Calculated properties

| Compound | Space group | measured | Theory | Shear modulus [GPa] | Young's modulus [GPa] |
|---|---|---|---|---|---|
| Al₄Ta₁₁ | P2/m | - | r2SCAN meta-GGA | 93 | 240 |
| AlB2-type TiB2 | P6/mmm | shear modulus 255 GPa (polycrystal, 293 K, evaluated trend of published measurements), Young's modulus 550 GPa (C32) | DFT (PBEsol) | 270 | 606 |
| ZnIr₂Si | P4/mmm | - | r2SCAN meta-GGA | 97 | 257 |
| Al₂Sr₃O₆ | I4/mmm | - | r2SCAN+rVV10 | 78 | 196 |
| Sc₂PCl₂ | P3̄m1 | - | r2SCAN+rVV10 | 24 | 59 |
| Pd₂Nb₅ | Fmmm | - | r2SCAN+rVV10 | 66 | 178 |
| Au₇BiBa₄F₃₂ | P1 | - | r2SCAN meta-GGA | 8 | 22 |
| Ag₄Cu₃ | I4/mmm | - | r2SCAN+rVV10 | 36 | 99 |
| Be₂CaN₂ | I4/mcm | - | r2SCAN meta-GGA | 70 | 176 |
| IrNiLiF₆ | P4₂nm | - | r2SCAN+U | 28 | 77 |
| Co₄Fe₃Ge₂ | P3̄m1 | - | r2SCAN meta-GGA | 103 | 264 |
| Mo₅As₄ | I4/m | - | r2SCAN+rVV10 | 93 | 235 |
| Al₂CuIr | Cmme | - | r2SCAN meta-GGA | 106 | 270 |
| La₇TeI₁₂ | R3̄ | - | r2SCAN+rVV10 | 12 | 30 |
| Sc₃Sb₂Se | P3̄m1 | - | r2SCAN+rVV10 | 48 | 118 |
| BaTl2Sb | P4mm | - | r2SCAN+rVV10 | 18 | 44 |
| C6O2N4F6 | P21/c | - | r2SCAN+rVV10 | 7 | 17 |
| Nb₅HfC₆ | C2/m | - | DFT (PBEsol) | 213 | 520 |
| ErZr2Sn | Cmcm | - | r2SCAN meta-GGA | 48 | 120 |
| ScGaB₂O₆ | R3̄ | - | r2SCAN meta-GGA | 100 | 257 |
| Heusler GaNbRu₂ | - | - | r2SCAN meta-GGA | 124 | 320 |
| half-Heusler SnAuTm | - | - | r2SCAN meta-GGA | 50 | 127 |
| Na2GaBO4 | I-4 | - | r2SCAN meta-GGA | 52 | 134 |
| Mg₂EuAs₂ | P3̄m1 | - | r2SCAN meta-GGA | 41 | 98 |